DFT results

With r2SCAN, we obtain for rhombohedral Co3Ni2Cu2 (space group R3m) (at 6 GPa) a V/N of 10.6 Å3/atom.
Calculations on tetragonal HfTaGe (space group P4/nmm) with PBEsol yield a V/N of 17.9 Å3/atom.
Calculations on La2Rh4FeBi3 (space group P-4m2) with r2SCAN (remark: not the ground state) yield a V/N of 22.1 Å3/atom.
With PBEsol, we obtain for AgAlS2 (space group Pna21) (+3% uniaxial strain along [001]) a V/N of 20.9 Å3/atom. When unstrained AgAlS2 (P3m1) is measured, the volume is 18.14 Å³/atom (diffraction).